We ran AM05 on monoclinic thorium dicarbide and found that its mean atomic volume is 15.1 Å³/atom. When it is measured, the volume is 14.69 Å³/atom (diffraction). We ran PBEsol, harmonic, on the crystal relaxed again in that on cubic tricopper nitride (remark: without LO-TO splitting) and found that its highest Γ-point phonon frequency is 672 cm⁻¹. Measurements on Cu3N (cubic anti-ReO3, Pm-3m) find a highest zone-centre phonon of 629.1 cm⁻¹ (film, FTIR reflectivity and transmissivity).